## AgCuF6 (R-3)
DFT (r2SCAN) results
E_f: -1.41 eV atom⁻¹

## SrCa2Cd3Se6 (C2)
MS-B86bl results
E_f: -1.21 eV atom⁻¹

## Sc6Cu4AlIn (I4/mmm)
r2SCAN+SOC results
E_f: -0.37 eV atom⁻¹

## In4As3N (Pm-3m)
hybrid DFT (HSE06) results
density of states within about 0.4 eV of the Fermi energy: 0.398 states/eV per atom
highest zone-center phonon frequency of the computed cell: 207.8 1/cm

## CdHgBi2As2 (Pm)
PET-OMat-S (machine-learned potential) results
frequency of the lowest Γ-point optical mode (negative values denote imaginary frequencies): 40.02 1/cm

## Ga3AlN4 (R3m)
PBE0 results
calculated smallest direct gap: 4.159 eV
experimental value: Ga3AlN4 (alloy, P63mc): band gap 3.95 eV (film, 106 nm, 300 K, spectroscopic ellipsometry)

## W3In (Pm-3n)
hybrid DFT (HSE06) results
bulk modulus K: 260 GPa

## SbAs3O4F4 (P1)
HSE06+D3(BJ) results
calculated VBM–CBM gap: 5.12 eV

## Ga4GeSb2Se (I-42m)
r2SCAN+rVV10+SOC results
V/N: 26.0 A^3/atom

## ZnO (R3m), +3% uniaxial strain along [0001]
DFT (r2SCAN) results
length of lattice vector a: 3.206 angstrom
unit-cell edge length c: 24.29 angstrom
density: 5.626 g/cm^3
⟨dNN⟩: 1.982 angstrom
smallest first-neighbour distance of zinc: 1.981 angstrom
d_max from Zn to its first coordination shell: 1.993 angstrom
experimental value: unstrained ZnO (P63mc): density 5.606 g/cm³ (bulk)

## HfRuCoGa (F-43m)
MACE-MPA-0 (machine-learned potential) results
remark: without LO-TO splitting
highest optical phonon frequency at Γ: 205 1/cm

## SrMgCu2Zn2 (P-3m1)
r2SCAN-L results
density of states within about 0.2 eV of the Fermi energy: 0.447 states/eV per atom